PdAlSn (space group F-43m, #216) was studied in LDA, where its volume equals 19.2 Å³/atom.
zinc monosulfide (space group P6222, #180) was studied in HSE06+D3(BJ), where its volume equals 17.3 Å³/atom. Measurements on ZnS (P63mc) find a volume of 19.81 Å³/atom (diffraction).
Ba2VSbO6 (space group Fm-3m, #225) was studied in r²SCAN, where its volume equals 13.3 Å³/atom.
Within r²SCAN, Ba2ZrPtO6 (space group Fm-3m, #225) is found to have a volume of 13.9 Å³/atom.
Within HSE06, Y6Ge3Se2S (space group C2/m) (+0.75% biaxial strain in the (001) plane) is found to have a volume of 24.8 Å³/atom.
ZrNb2CN2 (space group I4/mmm) was studied in HSE06, where its volume equals 11.2 Å³/atom.
LaPt4Al3 (space group R-3m, #166) was studied in PBEsol, where its volume equals 17.4 Å³/atom.
PdCu2 (space group Fd-3m) was studied in optPBE-vdW, where its volume equals 13.3 Å³/atom.
Within vdW-DF-cx, wolframite-type ScTaO4 (space group P2/c) (-1% uniaxial strain along [010]) is found to have a volume of 11.5 Å³/atom.
Mg3Ru2Ag (space group P4/mmm) was studied in AM05, where its volume equals 15.9 Å³/atom.
KNa3S2 (space group P-4m2) was studied in r²SCAN, where its volume equals 25.8 Å³/atom.
ordered In0.2Al0.8P (space group R3m, #160) (at 3 GPa) was studied in PBEsol, where its volume equals 20.7 Å³/atom.
Within r²SCAN, Ga3Al2N4P (space group R3m, #160) (under biaxial strain of -1% in the (10-10) plane) is found to have a volume of 12.3 Å³/atom.
Within HSE06, L12 NbRu3 (space group Pm-3m) (+1% uniaxial strain along [001]) is found to have a volume of 14.3 Å³/atom.
Ti5MoCo4 (space group P4/mmm, #123) (under biaxial strain of -1.5% in the (110) plane) was studied in r²SCAN, where its volume equals 13.2 Å³/atom.
LaLu2Ag (space group P4mm, #99) was studied in PBEsol, where its volume equals 26.8 Å³/atom.